Simulation summary

Ti5CN4 (space group R-3m); PET-OMat-S (machine-learned potential); E_f -1.61 eV per atom
purple plague (gold dialuminide) (space group #225), at 5 GPa; GGA-PBEsol; a-axis lattice constant 5.933 Å; ρ_calc 7.979 g/cm³; mean nearest-neighbour distance 2.569 Å; shortest Au–neighbor distance in the first coordination shell 2.569 Å; longest Au bond length in the first coordination shell 2.569 Å; relative change in volume ΔV/V0 -3.898 % [experimental value: AuAl2 (C1 (fluorite or antifluorite type), Fm-3m) at ambient pressure: a = 5.99 Å; AuAl2 (C1, Fm-3m) at ambient pressure: density 7.5 g/cm³]
zirconium molybdenum telluride ZrMoTe4 (space group #10); rev-vdW-DF2; a-axis lattice constant 6.440 Å; length of lattice vector b 3.723 Å; lattice constant c 6.680 Å; ρ_calc 7.233 g/cm³; mean nearest-neighbour distance 2.795 Å; lattice parameter β (conventional cell) 90.44 deg
silver bromide Ag2Br3 (space group #167); PET-OMAD-S (machine-learned potential); average volume per atom 24.9 Å^3/atom
ordered Ge0.5Sn2.5N4 (space group #216), +3% uniaxial strain along [001]; DFT-LDA; conduction-band effective mass 0.09 m_e
3R-NbS2 (space group R3m), +0.75% shear strain between [0001] and [11-20]; PBE+D3(BJ); calculated band gap Eg 0.00 eV [experimental value: unstrained NbS2 (P63/mmc): band gap 0 eV (a metal, no gap)]
rhombohedral potassium hexafluoroarsenate(V); MACE-MPA-0 (machine-learned potential); average volume per atom 16.0 Å^3/atom [experimental value: volume 14.17 Å³/atom (291 K, diffraction)]
hafnium vanadium nitride Hf2VN3 (space group #12); GGA-PBEsol; average volume per atom 10.4 Å^3/atom
V2W2CN3 (space group #25), +2% biaxial strain in the (001) plane; optB88-vdW; DOS within ~0.2 eV of EF 0.326 states/eV per atom; energy difference ΔE with respect to the unstrained lattice 18.00 meV per atom; direction-averaged in-plane stress σip (positive for tension) 14.58 GPa
cotunnite hafnium(IV) oxide (space group #62), +1% biaxial strain in the (010) plane; MACE-MPA-0+D3(BJ) (machine-learned potential); average volume per atom 10.0 Å^3/atom [experimental value: unstrained HfO2 (P21/c): volume 11.53 Å³/atom (diffraction)]
tungstenite (tungsten(IV) sulfide) (space group #194), +1.5% biaxial strain in the (0001) plane; optB88-vdW; conduction-band effective mass 0.47 m_e
ordered PbS0.5Se0.5 (space group #123), at 4 GPa; r2SCAN meta-GGA; average volume per atom 26.4 Å^3/atom
Pb2HfTaO6 (space group P4/mmm); WC (remark: doubtful: it includes the strain energy of another functional's geometry); E_f -2.32 eV per atom
tantalum tungsten nitride TaWN2 (space group #123), on the lattice of TaNbN2; revTPSS; DOS within ~0.2 eV of EF 0.543 states/eV per atom
Ba2Hf2P3Cl3 (space group #187), -1.5% biaxial strain in the (0001) plane; GGA-PBEsol; out-of-plane strain ε⊥ for the (0001) orientation 0.536 %
PtNiGeSi (space group Pmn21), +1.6% biaxial strain in the (100) plane; GGA-PBE; average volume per atom 14.9 Å^3/atom